compound	symmetry	case	experiment	method	volume [Å³ per atom]
rhombohedral Ta₃BaO₆	R3m	-	-	PBE	12.7
rhombohedral CoAg	R3̄m	-	-	MACE-MPA-0 (machine-learned potential)	14.6
tetragonal TiLaO₂Se	P4/mmm	-	-	PBE	16.6
rhombohedral PbSnF₄ (lead tin tetrafluoride)	R3̄m	-	-	SevenNet-l3i5 (machine-learned potential)	17.3
trigonal LiBS₂ (lithium metathioborate)	P3m1	-	-	LDA	14.3
TaNbO5	P21/m	-4.5% biaxial strain in the (001) plane	-	PBEsol	13.1
orthorhombic Cd₂SiO₄ (cadmium orthosilicate)	Pbam	-	-	PBEsol	10.8
tetragonal CdPbCs₂Cl₆	P4/mmm	(001) biaxial strain, ε = +0.5%	-	PBEsol	32.3
cubic ZrSiO₄ (zirconium(IV) silicate)	F4̄3m	(110) biaxial strain, ε = -1%	unstrained ZrSiO4 (I41/amd): volume = 10.95 Å³/atom (diffraction)	LDA	22.7
orthorhombic SnSi₂O₆	C222	uniaxially strained by -1.2% along [010]	-	rigid-ion Morse (force field)	16.8
ErVO4	I-4m2	-	ErVO4 (I41/amd): volume = 13.17 Å³/atom (diffraction)	PET-OMat-S (machine-learned potential)	13.6
trigonal ordered Mg₀.₅Cd₀.₂₅Zn₀.₂₅O	P3m1	-	-	PET-OMat-S (machine-learned potential)	13.4
rhombohedral ordered KCl₀.₅Br₀.₅	R3̄m	(0001) biaxial strain, ε = +1.6%	-	PBE	35.5
monoclinic ordered WS₀.₅Se₁.₅	P2₁/m	-	-	r²SCAN+D3(BJ)	19.9
InVP2Cl2	Pm	-1% biaxial strain in the (100) plane	-	rev-vdW-DF2	20.8
Sr2TiCrO6	P4/mmm	-	-	SevenNet-0 (machine-learned potential)	12.0
stishovite (SiO2)	P42/mnm	-	volume = 7.77 Å³/atom (diffraction)	rSCAN	7.8
monoclinic ordered Na₂Si₀.₅Ge₀.₅O₃	Cm	at 6 gigapascals	-	PBE	12.8
InAlSb2	Cm	+1% uniaxial strain along [001]	-	PBEsol	31.9
monoclinic RuO₄ (ruthenium tetraoxide)	C2/c	-	-	r²SCAN+rVV10	14.1
monoclinic KSbSe₂	P2/c	uniaxially strained by +4.5% along [001]	unstrained KSbSe2 (P-1): volume = 30.48 Å³/atom (diffraction)	PET-OMat-S (machine-learned potential)	35.4
HfFe6Ge6	P6/mmm	-	volume = 13.48 Å³/atom (diffraction)	MACE-MPA-0 (machine-learned potential)	13.8
Pb4SnSeTe4	R3m	-	-	PBE	33.8
tetragonal ZrHfLaKO₆	I4̄	-	-	r²SCAN	13.7